First-principles data

crystal & symmetry & system & method & calculated energy band gap [eV] & experiment \\
\hline
SnHgNa2SSe3 & Cm & - & HSE06 & 1.61 & - \\
Au2SrSiS3Se & P1 & - & HSE06 & 2.18 & - \\
Ta3Ti & P4/nmm & lattice fixed to that of TiV3 & HSE06 & 0.00 & - \\
CrC2 & P6422 & - & LDA & 0.00 & - \\
AlNi2AgO4 & I-42m & - & PBEsol+DMFT & 2.12 & - \\
Pb3SnSTe3 & R3m & +2% uniaxial strain along [0001], other dimensions held & HSE06 & 0.84 & - \\
V4CP2N & P-3m1 & - & HSE12 & 0.00 & - \\
Cs3H2F & P-3m1 & - & HSE06 & 3.80 & - \\
HgMg3Se4 & P-43m & lattice fixed to that of Mg3HgS4 & SCAN0 & 3.56 & - \\
Cd4SSeTe2 & Pmm2 & - & HSE06 & 0.00 & - \\
ScNbO4 & I41/a & - & LDA & 3.40 & ScNbO4 (P2/c): optical gap = 4.8 eV (from a fit with excitons, not a Tauc plot, at room temperature, by diffuse reflectance, on a powder) \\
NbNi6Si & P-6m2 & - & HSE06 & 0.00 & - \\
WV2Si2 & P4/mbm & - & optB86b-vdW & 0.00 & - \\
BiInRb2I6 & R-3 & - & MS-B86bl & 1.22 & - \\
Al2InN3 & P-3m1 & at 3 GPa & HSE06 & 3.93 & - \\
BiSbSTe2 & P2/m & - & r²SCAN0 & 1.22 & - \\